MACE-MPA-0 (machine-learned potential) gives K4PbI6 [Pbam] a volume of 44.6 Å³/atom.
PET-OMat-S (machine-learned potential) predicts that IrPtGeSi [Pm] (-1% equibiaxial strain in (010)) has a volume of 15.5 Å³/atom.
GGA-PBEsol gives bismuth scandate [R3m] a volume of 14.3 Å³/atom. When BiScO3 (C2) is measured, the volume is 13.73 Å³/atom (diffraction).
r2SCAN+D3(BJ)-ATM predicts that W3ReS8 [Pmm2] has a volume of 18.1 Å³/atom.
PET-OMAD-S (machine-learned potential) gives LuRe6Sn6 [P6/mmm] (+2.4% equibiaxial strain in (0001)) a volume of 19.0 Å³/atom.
TPSS gives cubic aluminum phosphide a volume of 20.7 Å³/atom.
rigid-ion Morse (force field) gives MgZnO2 [P3m1] (P3m1 ordering, 25% unlike pairs) a volume of 11.8 Å³/atom.
PET-OMat-S (machine-learned potential) gives Zn2AsI [P3m1] a volume of 24.7 Å³/atom.
GGA-PBE gives Sn5Si7 [P3m1] a volume of 26.5 Å³/atom.
PET-OMat-S (machine-learned potential) gives moissanite-6H (silicon carbide) (initially P63mc, polymorph 2) a volume of 10.5 Å³/atom. When SiC (P63mc) is measured, the volume is 10.36 Å³/atom (6-layer polytype, diffraction).
rev-vdW-DF2 gives MoSnS4 [P-6m2] a volume of 20.3 Å³/atom.
rVV10 gives Si7C9 [Pmm2] (at 2 GPa) a volume of 13.2 Å³/atom.
MACE-MPA-0 (machine-learned potential) predicts that LaNdCuO4 [I4mm] (-0.8% [110] uniaxial strain) has a volume of 14.2 Å³/atom.
MACE-MPA-0 (machine-learned potential) gives FeB-type zirconium monosilicide a volume of 17.6 Å³/atom. Experimentally, ZrSi (Pnma) has a volume of 17.41 Å³/atom (diffraction).
r²SCAN predicts that orthorhombic barium iodide has a volume of 43.2 Å³/atom. In experiments on BaI2 (Pnma), the volume is 42.18 Å³/atom (diffraction).
r²SCAN predicts that Sr2HfZrO6 [Fm-3m] has a volume of 14.1 Å³/atom.